DFT results

DFT-r2SCAN run on AgF2 in #119 finished: net magnetic moment μ = 0.00 Bohr magnetons per atom
DFT-HSE06 run on Li3AuO2 in Ibam finished: computed electronic band gap = 1.97 eV
HSEsol run on AgRb2IBr2 in #62 finished: computed E_g (direct) = 3.78 eV, computed E_g (with SOC) = 3.59 eV, crystal density = 4.26 g/cc, energy relative to competing phases = 13 meV atom⁻¹
r²SCAN+U run on OsCrCa2O6 in #11 finished: net magnetic moment μ = 0.00 Bohr magnetons per atom
DFT-r2SCAN run on Ga9Ru5Gd2 in #139 finished: cell volume per atom = 15.9 Å³ per atom
DFT-PBE run on ZnBaOS in #63 finished: cell volume per atom = 19.9 Å³ per atom [expt.: volume = 19.47 Å³/atom (240 K, diffraction)]
r²SCAN+rVV10 run on CuKSe in #194 finished: cell volume per atom = 23.5 Å³ per atom [expt.: volume = 24.06 Å³/atom (diffraction)]
DFT-PBE run on Os3Ni3Ca2B4 in #44 finished: crystal density = 9.63 g/cc, energy relative to competing phases = 92 meV atom⁻¹, cohesion energy = 5.92 eV per atom, total DOS at the Fermi energy = 0.26 per eV per atom
r²SCAN+U run on TcTiO4 in #109 finished: crystal density = 5.38 g/cc, energy relative to competing phases = 8 meV atom⁻¹
r²SCAN+U run on VRh2CrO6 in #4 finished: computed electronic band gap = 0.99 eV
DFT-HSE06 run on Rb3As2Br9 in #164 finished: computed electronic band gap = 2.45 eV
r²SCAN+rVV10 run on Rb2GeAs2 in #72 finished: bulk modulus B = 22 GPa
r²SCAN+rVV10 run on TlLiPo in #62 finished: energy relative to competing phases = -1 meV atom⁻¹
vdW-DF3-opt2 run on β-Cu2P2O7 finished: formation energy from the elements = -1.70 eV per atom
r²SCAN+rVV10 run on VKO3 in #4 finished: formation energy from the elements = -2.53 eV per atom [expt.: VKO3 (orthorhombic, Pbcm): formation enthalpy = -1170 kJ/mol, or -2.425 eV/atom]
DFT-r2SCAN run on CrWO3F3 in R3 finished: formation energy from the elements = -2.71 eV per atom